Calculated properties

tetrataenite (FeNi)
functional: DFT (LDA)
density of states within about 0.4 eV of the Fermi level: 1.049 states/eV per atom
spin polarisation near the Fermi level: -0.73 %
largest spin moment on one atom: 2.300 μB
observed: FeNi (alloy, Fm-3m): ordered moment = 2.6 μB (for Fe, neutron diffuse scattering)

HgMg2S3 (010) surface (Fdd2, #43), 6.1 Å thick
functional: optB88-vdW
ionization potential: 6.28 eV

Ga4Co2Fe (I4/mmm, #139), neutral Co vacancy, 28-atom supercell
functional: DFT-PBEsol
density of states within about 0.4 eV of the Fermi level: 0.506 states/eV per atom
net spin moment of the cell: 0.062 μB
largest spin moment on one atom: 0.594 μB

perovskite NbCaO3 (001) surface, 8.2 Å thick
functional: r²SCAN+D3(BJ)
work function: 2.68 eV

rutile SnO2 (P42/mnm), (101) surface, 8.0 Å film
functional: SCAN
theoretical smallest direct gap: 1.131 eV
observed: bulk SnO2 (rutile, P42/mnm): band gap = 3.8 eV (powder, UV-vis-NIR diffuse reflectance)

Zn6Ag5La3 (C2/m, #12), neutral antisite Ag on the La sublattice (17-fold site), 28-site supercell, all Δμ = 0 relative to the elemental phases
functional: hybrid DFT (HSE06)
remark: doubtful: it includes the strain energy of another functional's geometry
defect formation energy: 1.97 eV

Sn2Cu2Pd (P-6m2, #187)
functional: SOGGA
remark: doubtful: it includes the strain energy of another functional's geometry
energy of formation: -0.17 eV per atom

ordered Mg0.8Zn0.2In (110) surface (P4/mmm, #123), 8.9 Å thick
functional: DFT-PBEsol
density of states within about 0.2 eV of the Fermi level: 0.433 states/eV per atom

Zr2TaC2N (P3m1)
functional: HSE12
density of states within about 0.4 eV of the Fermi level: 0.209 states/eV per atom

rock-salt InAs (Fm-3m), (001) surface, 11.3 Å film
functional: DFT (r2SCAN)
surface energy: 0.36 J/m²
observed: InAs (F-43m): surface energy = 0.43 J/m² (single crystal, (110) face, indentation)

SnGa2MgN4 (Pmm2, #25)
functional: SCAN
mean electron mass: 0.14 electron masses

TiBaO3 (P2_1/m, #11), Y substituting for Ba, 1 in every 6 substituted
functional: DFT-PBEsol
substitution energy: 0.23 eV

Sn3Se4 (R-3m, #166)
functional: DFT (LDA)
density of states within about 0.2 eV of the Fermi level: 0.463 states/eV per atom

OsRb2F6 (Fm-3m, #225)
functional: DFT-PBEsol
net moment: 0.22 μB per atom

ordered Ba2SeI0.5Br0.5 (P2/m, #10), neutral interstitial H, 32-atom supercell
functional: DFT (r2SCAN)
largest shift of a host atom: 0.294 Å

NiSn2F6, Pt substituting for Ni in a sheet, 1 in every 4 substituted
functional: DFT (r2SCAN)
lattice constant a: 5.942 Å
height between the outermost atoms: 1.846 Å
mean distance from the doped site to its 6 nearest neighbours: 2.220 Å
change in area per atom: 2.756 %